MACE-MPA-0 (machine-learned potential) run on CsVO2 in P4/mmm (remark: not the ground state) finished: volume = 18.8 Å³/atom
PBEsol run on NaY2FeO6 in R-3, uniaxial strain ε = +1.5% along [0001] finished: volume = 11.9 Å³/atom
PBEsol run on Al3As2Sb in P3m1, under biaxial strain of +1% in the (0001) plane finished: volume = 25.3 Å³/atom
r2SCAN+D3(BJ) run on PtSeTe in P-3m1, 50% unlike-species pairs, P-3m1 ordering finished: volume = 22.4 Å³/atom
PBEsol run on Y2CuO4 in I4/mmm, at 8 GPa finished: volume = 11.5 Å³/atom
PBEsol run on GaAlB3N5 in R3m, under biaxial strain of -0.75% in the (11-20) plane finished: volume = 7.7 Å³/atom
MACE-MPA-0 (machine-learned potential) run on TaTiN2 in P-6, under biaxial strain of +1.5% in the (0001) plane finished: volume = 11.0 Å³/atom
PBEsol run on GeS2 in P6222 finished: volume = 28.7 Å³/atom [measured: GeS2 (I-42d): volume 22.88 Å³/atom (diffraction)]
PBE run on MoCoSi in F-43m finished: volume = 14.3 Å³/atom
PET-OMat-S (machine-learned potential) run on ZrTiSi4 in F222 finished: volume = 15.5 Å³/atom
PBE run on Zr5AgSb3 in P63/mcm, uniaxial strain ε = -1.6% along [11-20] finished: volume = 21.4 Å³/atom
PBEsol run on Pt10HgPbSi2 in Pmmm, -1.5% biaxial strain in the (100) plane finished: volume = 15.8 Å³/atom
PBEsol+D3(BJ) run on Cd2STe in P63mc finished: volume = 28.4 Å³/atom
rev-vdW-DF2 run on K2TaNbO6 in P4/mmm, at 2 GPa finished: volume = 12.7 Å³/atom
PBEsol run on In2BAlN4 in I-4, under biaxial strain of -1% in the (001) plane finished: volume = 11.0 Å³/atom
MACE-MPA-0 (machine-learned potential) run on In3GaSbAs3 in R3m, under biaxial strain of +1% in the (0001) plane finished: volume = 30.1 Å³/atom
PBEsol run on hexagonal La2O3 in P-3m1 finished: volume = 15.9 Å³/atom [measured: La2O3 (Ia-3): volume 18.62 Å³/atom (diffraction)]
rev-vdW-DF2 run on NaBS2 in Pmc21 finished: volume = 21.3 Å³/atom [measured: NaBS2 (R-3c): volume 20.65 Å³/atom (diffraction)]
r2SCAN run on PbMg3S4 in R3m, at 1 GPa finished: volume = 24.7 Å³/atom
LDA run on CaF2-type CoSi2, uniaxial strain ε = +1% along [111] finished: volume = 12.4 Å³/atom [measured: unstrained CoSi2 (Fm-3m): volume 12.87 Å³/atom (diffraction)]
PBE+D3(BJ) run on TiSnS3Se in P3m1 finished: volume = 21.2 Å³/atom
PBEsol run on Zr2NO in R-3m finished: volume = 11.8 Å³/atom
PBE run on 6R-CaGe2 in R-3m finished: volume = 24.4 Å³/atom
PBE+D3(BJ) run on 1T-SnSe2, uniaxial strain ε = -1% along [1-100] finished: volume = 25.5 Å³/atom [measured: unstrained SnSe2 (P-3m1): volume 25.64 Å³/atom (diffraction)]